Calculated properties

formula, symmetry, case, theory, remark, result, expt.
AsP, "P2_1/m, monoclinic", "2D form, 2 ML", HSE06+D3(BJ), -, computed band gap 1.71 eV, "bulk AsP (alloy, Cmce): band gap 0.23 eV (FTIR absorption)"
Ag2GeS2Se, "Cmc2_1, orthorhombic", "(100) surface, t_film = 17.7 Å", N12, -, ionization energy 5.38 eV, -
TiZrO4, "P2_1, monoclinic", "(001) surface, t_film = 5.1 Å", r²SCAN, -, ionization energy 4.86 eV, -
Pd3AgAu4In4, P3m1, -, SevenNet-0 (machine-learned potential), -, volume 18.6 Å³ per atom, -
CrN, I4/mmm, "Sb substituting for Cr, 1 in 16", HSE06, -, density of states within about 0.4 eV of the Fermi level 0.136 states/eV per atom; spin polarisation near the Fermi level -19.45 %; net spin moment of the cell 2.067 μB; largest spin moment on one atom 2.756 μB, -
Y2OBr2, -, "neutral Y vacancy defect (13-fold site) in a sheet, 20-atom host supercell", r²SCAN, doubtful: a label or description may not fit the structure that was computed, mean outward shift of the defect site's first shell of neighbours 0.005 Å, -
SnPb2Mg2S5, "R3m, rhombohedral", "(11-20) surface, t_film = 5.9 Å", HSE06, -, electron affinity 3.63 eV, -
SrNi2ZnF8, Cmmm, "S substituting for F (next to 2 Ni and 1 Zn), 1 in 32", PBEsol+DMFT, -, largest lasting moment of a d shell in the paramagnet 1.940 μB; largest instantaneous moment of a d shell 1.956 μB, -
InSr2, "I4/mmm, tetragonal", "neutral In on the Sr site, 27-atom host supercell", AM05, -, density of states within about 0.4 eV of the Fermi level 0.743 states/eV per atom, -
Ca3PbH2, Cmcm, "(110) surface, 20.8 Å film", PBEsol, -, ionization energy 2.92 eV, -
Bi2AuY, "P4/mmm, tetragonal", "neutral Bi vacancy defect, relative to the pure elements, supercell of 32 atoms", r²SCAN+rVV10, -, formation energy 0.13 eV, -
MnCuSeTe, "Cm, monoclinic", "neutral Mn on the Cu site, 32-atom host supercell", HSE06, -, density of states within about 0.4 eV of the Fermi level 0.344 states/eV per atom; spin polarisation near the Fermi level 4.27 %; net spin moment of the cell 4.295 μB; largest spin moment on one atom 4.347 μB, -